Simulation summary

compound	symmetry	case	method	remark	result	measured
Ag3Zn3Ge2	Pmm2, No. 25	-	GGA-PBEsol	-	density of states within about 0.2 eV of the Fermi level 0.330 states/eV per atom	-
RbCuTiN2	P-4m2, No. 115	-1.6% isotropic strain within the (110) plane	GGA-PBEsol	-	lattice constant a 3.548 Å; lattice constant c 6.329 Å; density 4.688 g/cm³; mean distance to the nearest neighbour 2.173 Å; shortest distance from Ti to its first shell of neighbours 2.004 Å; longest distance from Ti to its first shell of neighbours 2.004 Å	-
In4S3Se3	P2/m, No. 10	-	PBE+D3(BJ)	without LO-TO splitting	highest zone-center phonon 274 cm⁻¹	-
IrPtSi2	P2_1/m, No. 11	-3.6% isotropic strain within the (001) plane	PET-OMat-S (machine-learned potential)	-	energy relative to the unstrained cell 45.24 meV/atom; mean in-plane stress, positive in tension -14.10 GPa	-
YScInN3	I4mm, No. 107	+1% isotropic strain within the (100) plane	r²SCAN	without LO-TO splitting	highest zone-center phonon 580 cm⁻¹	-
RuRh	R-3m, No. 166	-	GGA-PBEsol	-	volume 13.4 Å³ per atom	-
SiGe	R-3m, No. 166	+1.5% isotropic strain within the (0001) plane	GGA-PBEsol	-	lattice constant a 3.988 Å; lattice constant c 19.14 Å; density 3.807 g/cm³; mean distance to the nearest neighbour 2.410 Å; shortest distance from Ge to its first shell of neighbours 2.410 Å; longest distance from Ge to its first shell of neighbours 2.450 Å	-
Li2Fe2PAs	P4mm, No. 99	+2% isotropic strain within the (110) plane	MACE-MPA-0 (machine-learned potential)	-	volume 14.4 Å³ per atom	-
Hf3CN2	I4/mmm	-	LDA	-	density of states within about 0.2 eV of the Fermi level 0.235 states/eV per atom	-
In2TeO3	Pma2, No. 28	-	rVV10	-	formation energy -0.94 eV per atom	-
In2AlGaO6	Cm	-	MACE-MPA-0 (machine-learned potential)	-	volume 12.5 Å³ per atom	-
HfMoS4	-	freestanding sheet	SevenNet-l3i5 (machine-learned potential)	-	formation energy -1.08 eV per atom	-
InGa2PBi2	I-4m2	-	MACE-MPA-0 (machine-learned potential)	doubtful: it relaxed to a cell whose proportions differ from the given one's by over 8%	elastic constant C44 10.71 GPa; Poisson's ratio (Hill average) 0.397; longitudinal speed of sound in a polycrystal 2.939 km/s; transverse speed of sound in a polycrystal 1.212 km/s; elastic Debye temperature 131.1 K	-
cubic BaZrO3	Pm-3m	-1.2% biaxial strain in the (110) plane	PBE0@PBE	-	calculated smallest direct gap 5.880 eV	unstrained BaZrO3 (cubic perovskite, Pm-3m): smallest direct gap 4.86 eV (UV-visible transmittance)
SnSiO4	C2, No. 5	+1.5% isotropic strain within the (100) plane	GGA-PBE	-	calculated band gap 2.37 eV	-
MgSiN2	R-3m	-	SCAN	doubtful: it includes the strain energy of another functional's geometry	energy relative to the Pna21 structure 288.1 meV/atom	-
Ga4Te3S	P3m1	-	PET-OMat-S+D3(BJ) (machine-learned potential)	-	formation energy -0.36 eV per atom	-
KNaPt4Se3S3	Cm, No. 8	+1.6% isotropic strain within the (001) plane	PET-OMAD-S+D3(BJ) (machine-learned potential)	-	energy relative to the unstrained cell 3.021 meV/atom; mean in-plane stress, positive in tension 1.484 GPa	-
ZnCdTe2	R3m, No. 160	+0.75% isotropic strain within the (0001) plane	PBE+D3(BJ)	-	calculated band gap 0.76 eV	-
RhAuPb4	I422, No. 97	+2% isotropic strain within the (001) plane	LDA	-	volume 23.3 Å³ per atom	-
Ni3Cu3Sn2	Amm2, No. 38	-	GGA-PBE	-	lattice constant a 4.314 Å; lattice constant b 5.448 Å; lattice constant c 9.346 Å; density 9.133 g/cm³; mean distance to the nearest neighbour 2.582 Å; shortest distance from Sn to its first shell of neighbours 2.649 Å	-
Cd2SeTe	R3m, No. 160	-	PET-MAD-S 1.6+D3(BJ) (machine-learned potential)	-	volume 31.4 Å³ per atom	-
Re4S3Se5	Cm, No. 8	-	PBE+D3(BJ)	-	density of states within about 0.4 eV of the Fermi level 0.296 states/eV per atom	-
chalcopyrite copper aluminum diselenide	-	-	GGA-PBE	-	calculated band gap 0.85 eV	band gap 2.7 eV
Zn3STe2	Cm	+1.5% biaxial strain in the (010) plane	PBE+D3	-	calculated smallest direct gap 0.666 eV	-
Ba2ZrHfO6	P4/mmm, No. 123	-	GGA-PBE	-	elastic constant C33 300.8 GPa; elastic constant C44 89.44 GPa	-
orthorhombic perovskite barium zirconium sulfide	-	+3% biaxial (100) strain at constant perpendicular cell length	GGA-PBEsol	-	calculated band gap 0.70 eV	unstrained BaZrS3 (distorted perovskite, Pnma): band gap 1.7 eV (powder, photoluminescence and diffuse reflectance)
beta-B2HfO5	-	-	GGA-PBE	-	shortest distance from O to its first shell of neighbours 1.429 Å; longest distance from O to its first shell of neighbours 1.539 Å	-
ZrHfO4	I-4m2, No. 119	+3% biaxial (001) strain at constant perpendicular cell length	r²SCAN	-	electron effective mass 0.70 electron masses	-
GeSc2Se2Te2	Imm2, No. 44	-	CHGNet 0.3.0 (machine-learned potential)	-	volume 26.9 Å³ per atom	-
Cs2RbAgF6	Fm-3m, No. 225	-	WC	-	density of states within about 0.2 eV of the Fermi level 0.979 states/eV per atom	-
Pb2CuCdO4	P4/mmm	-	MACE-MPA-0 (machine-learned potential)	-	lowest optical phonon at the zone centre (negative if imaginary) -117.5 cm⁻¹	-